Ba4AsBr4Cl (Immm) by HSE06 → mass density 4.087 g/cc, average nearest-neighbor distance 3.248 Å, lattice constant a 4.841 Å, b 8.767 Å, lattice constant c 18.75 Å, Br–neighbour distance averaged over the 4 closest atoms 3.332 Å
Ta3Cr2MoCo3Pt3 (P-1) by PBEsol → mass density 15.23 g/cc, average nearest-neighbor distance 2.635 Å, lattice constant a 5.319 Å, b 5.360 Å, lattice constant c 6.573 Å, Mo–neighbour distance averaged over the 12 closest atoms 2.700 Å
Ru3NbSi4 (R3) by r2SCAN → mass density 7.727 g/cc, average nearest-neighbor distance 2.400 Å, lattice constant a 6.728 Å, lattice constant c 8.363 Å, mean distance d_avg of the 13 nearest atoms from the Nb site 2.748 Å
GaCuBaGe2 (I-4m2) by r2SCAN → mass density 6.539 g/cc, average nearest-neighbor distance 2.767 Å, lattice constant a 4.505 Å, lattice constant c 10.41 Å, mean distance d_avg of the 4 nearest atoms from the Cu site 2.599 Å
ordered Ta0.5Nb0.5OI2 (Cm) by HSE06+D3 → mass density 6.161 g/cc, average nearest-neighbor distance 2.370 Å, lattice constant a 15.79 Å, b 3.855 Å, lattice constant c 7.469 Å, interaxial angle β in the conventional cell 105.3 deg
SrTa2Pt2 (I4/mmm) by r2SCAN → mass density 12.62 g/cc, average nearest-neighbor distance 2.776 Å, lattice constant a 4.574 Å, lattice constant c 10.57 Å, mean distance d_avg of the 4 nearest atoms from the Ta site 2.596 Å
A15 Nb3Sn (Pm-3n) by r2SCAN → mass density 8.841 g/cc, average nearest-neighbor distance 2.731 Å, lattice constant a 5.305 Å, mean distance d_avg of the 14 nearest atoms from the Nb site 3.083 Å; vs experimental value: density 8.95 g/cm³ (Cr3Si type), a = 5.289 Å (Cr3Si type, 75 at.% Nb)
Sr3Au2Mg2P4 (P-3m1) by r2SCAN → mass density 5.393 g/cc, average nearest-neighbor distance 2.730 Å, lattice constant a 4.327 Å, lattice constant c 15.75 Å, mean distance d_avg of the 3 nearest atoms from the Au site 2.498 Å
zirconium disulfide (R-3m) by r²SCAN+D3(BJ) → mass density 3.695 g/cc, average nearest-neighbor distance 2.563 Å, lattice constant a 3.675 Å, lattice constant c 17.90 Å, mean distance d_avg of the 6 nearest atoms from the Zr site 2.563 Å; vs experimental value: ZrS2 (P-3m1): density 3.81 g/cm³
GaZn2PtSr (Imm2) by r2SCAN → mass density 7.986 g/cc, average nearest-neighbor distance 2.691 Å, lattice constant a 4.271 Å, b 4.384 Å, lattice constant c 10.73 Å, mean distance d_avg of the 5 nearest atoms from the Pt site 2.545 Å
AlGa5N6 (C222) by r2SCAN → mass density 5.673 g/cc, average nearest-neighbor distance 1.923 Å, lattice constant a 4.477 Å, b 13.43 Å, lattice constant c 4.477 Å, mean distance d_avg of the 4 nearest atoms from the N site 1.938 Å
Ga5N3P2 (R3m) by r2SCAN → mass density 5.133 g/cc, average nearest-neighbor distance 2.044 Å, lattice constant a 3.446 Å, lattice constant c 42.72 Å, mean radius of the first coordination shell around the gallium site 2.092 Å
MgZr3N (Pm-3m) by r2SCAN → mass density 5.615 g/cc, average nearest-neighbor distance 2.446 Å, lattice constant a 4.519 Å, mean distance d_avg of the 2 nearest atoms from the Zr site 2.259 Å
hafnium germanate (I41/amd) by r2SCAN → mass density 7.515 g/cc, average nearest-neighbor distance 1.804 Å, lattice constant a 6.671 Å, lattice constant c 6.258 Å, mean distance d_avg of the 4 nearest atoms from the Ge site 1.742 Å
Pb2Sb2O7 (C2/m) by PBEsol → mass density 6.346 g/cc, average nearest-neighbor distance 1.994 Å, lattice constant a 6.723 Å, b 10.52 Å, lattice constant c 5.822 Å, interaxial angle β in the conventional cell 101.8 deg
Sr3InO (Pm-3m), -2% biaxial strain in the (001) plane by r2SCAN → mass density 4.708 g/cc, average nearest-neighbor distance 2.784 Å, shortest Sr nearest-neighbour distance 2.549 Å, d_max from Sr to its first coordination shell 2.672 Å, lattice strain perpendicular to the (001) planes 2.748 %
ordered GdCoSi1.5Ge1.5 (C2) by PBEsol → mass density 7.473 g/cc, average nearest-neighbor distance 2.377 Å, lattice constant a 5.855 Å, b 9.515 Å, lattice constant c 5.860 Å, interaxial angle β in the conventional cell 90.48 deg
MoGa (Cmcm) by r2SCAN → mass density 9.160 g/cc, average nearest-neighbor distance 2.583 Å, lattice constant a 2.733 Å, b 10.04 Å, lattice constant c 4.378 Å, mean distance d_avg of the 11 nearest atoms from the Mo site 2.798 Å
potassium phosphide (P6/mmm) by r2SCAN → mass density 1.308 g/cc, average nearest-neighbor distance 3.282 Å, lattice constant a 5.829 Å, lattice constant c 6.397 Å, mean radius of the first coordination shell around the potassium site 3.342 Å
CuZnV3 (I4mm) by r2SCAN → mass density 7.200 g/cc, average nearest-neighbor distance 2.521 Å, lattice constant a 3.021 Å, lattice constant c 14.24 Å, mean distance d_avg of the 14 nearest atoms from the Zn site 2.754 Å
ZnLaGe2Si (I4mm) by r2SCAN → mass density 6.205 g/cc, average nearest-neighbor distance 2.652 Å, lattice constant a 4.695 Å, lattice constant c 9.169 Å, mean distance d_avg of the 4 nearest atoms from the Ge site 2.583 Å
Cu2GeS2Te (Cm) by r2SCAN → mass density 5.193 g/cc, average nearest-neighbor distance 2.323 Å, Cu–neighbour distance averaged over the 4 closest atoms 2.378 Å
Heusler InNi2Zr by r2SCAN → mass density 8.720 g/cc, average nearest-neighbor distance 2.714 Å, lattice constant a 6.269 Å, mean distance d_avg of the 8 nearest atoms from the Zr site 2.714 Å; vs experimental value: a = 6.288 Å
V3TaNb2 (R-3m) by r2SCAN → mass density 8.979 g/cc, average nearest-neighbor distance 2.702 Å, lattice constant a 5.092 Å, lattice constant c 12.84 Å, V–neighbour distance averaged over the 6 closest atoms 2.563 Å, Ta–neighbour distance averaged over the 6 closest atoms 2.596 Å